Calculated properties

## Hf4CN3 (P-3m1), (10-10) surface, 10.9 Å film
HSE06 results
DOS within ~0.2 eV of EF: 0.220 states/eV per atom

## BiTaO4 (bismuth tantalate) (P-1), germanium at the bismuth position (site 2 of 2), 1 in 4
LDA results
total spin magnetic moment of the cell: 1 Bohr magnetons
largest local spin magnetic moment μ_spin: 0.453 Bohr magnetons

## AlGa3P3Sb (R3m), neutral antimony monovacancy, 32-atom cell
BLYP results
remark: doubtful: the moment doesn't fit the electron count, so bands are partly filled on this k-mesh
total spin magnetic moment of the cell: 0.779 Bohr magnetons
largest local spin magnetic moment μ_spin: 0.089 Bohr magnetons

## SnInAg8Au2 (P-1)
PBEsol results
ΔEf: -0.07 eV per atom

## NiNb2Ge2 (C2/m), (100) surface, 12.8 Å film
HSE06 results
remark: doubtful: it includes the strain energy of another functional's geometry
surface energy per unit area: 2.02 J/m^2

## Cu2LaP2 (I4/mmm)
PBEsol results
DOS within ~0.2 eV of EF: 0.328 states/eV per atom
polycrystalline shear modulus in the Voigt-Reuss-Hill approximation: 50.11 GPa
E_VRH: 130.6 GPa
C11: 219.0 GPa
C12: 51.74 GPa
C13: 84.57 GPa

## Cd2Th (P6/mmm), (10-11) surface, 10.6 Å film
r2SCAN results
E_vac − EF: 3.68 eV

## WNbS4 (Cm)
LDA results
DOS within ~0.4 eV of EF: 0.367 states/eV per atom

## CuCo4Ti5 (P4/mmm)
PBEsol results
compression modulus: 163 GPa

## Tl2PdNaF6 (I4/mmm), (100) surface, 11.9 Å film
r2SCAN results
average nearest-neighbor distance ⟨dNN⟩: 2.190 Å
geometric slab thickness excluding atomic radii: 11.39 Å
minimum interatomic distance: 1.926 Å

## Ca3STe2 (P63/mmc), (10-10) surface, 3.7 Å film
optPBE-vdW results
remark: doubtful: it includes the strain energy of another functional's geometry
surface energy per unit area: 0.75 J/m^2

## Ga4PtY (Cmcm), (110) surface, 4.1 Å film
r²SCAN+SOC results
remark: doubtful
DOS within ~0.2 eV of EF: 0.445 states/eV per atom

## PbO2 (lead dioxide) (Pnma), niobium at the lead position, 25% Nb
BEEF-vdW results
DOS within ~0.4 eV of EF: 0.158 states/eV per atom

## Co3Si2 (P-3m1), (0001) surface, 9.3 Å film
HISS results
remark: doubtful: it includes the strain energy of another functional's geometry
surface energy per unit area: 2.35 J/m^2

## Au2Ag2SnBi (I4mm), (100) surface, 8.3 Å film
SG4 results
E_vac − EF: 4.12 eV

## Cs2SeCl6 (cesium hexachloroselenate) (Fm-3m), (110) surface, 7.3 Å film
HSE06 results
surface energy per unit area: 0.08 J/m^2

## ZnCaO2 (P3_121), (10-10) surface, 15.7 Å film
r2SCAN results
IP: 4.75 eV

## Cu9Sc2Ca (C2/m), neutral scandium-on-copper antisite (site 3 of 3), 36-atom cell
OFR2 results
remark: doubtful: the k-mesh, or the interpolation on it, may be too coarse
DOS within ~0.4 eV of EF: 0.609 states/eV per atom

## Ag2Y2SeSTe2 (Cm)
HSE06 results
crystal density: 5.949 g/cc
average nearest-neighbor distance ⟨dNN⟩: 2.807 Å
mean nearest-neighbour (NN) distance of selenium for a coordination number of 7: 3.033 Å
mean nearest-neighbour (NN) distance of sulfur for a coordination number of 7: 3.034 Å

## Ru9Ir7 (P3m1)
r²SCAN+SOC results
DOS within ~0.4 eV of EF: 0.895 states/eV per atom

## M-YTaO4 (C2/c)
M06 results
calculated maximum gap around the Fermi energy: 6.619 eV
calculated HOMO-LUMO gap: 6.619 eV
lab value: band gap = 5.0 eV (transmittance)

## NbCuO3 (P-1)
HISS results
calculated minimum direct band gap: 3.093 eV
hole eff. mass (directional harmonic avg.): 1.683 m₀
lab value: NbCuO3 (C2/m): smallest direct gap = 2.09 eV (powder, diffuse reflectance)

## MnRuFeAl (R3m), neutral Fe-on-Mn antisite, 32-atom cell, from the pure elements
MACE-MPA-0 (machine-learned potential) results
formation energy: 0.27 eV

## MnLa4OS6 (P6_3mc)
LDA results
remark: not the ground state
largest local spin magnetic moment μ_spin: 4.560 Bohr magnetons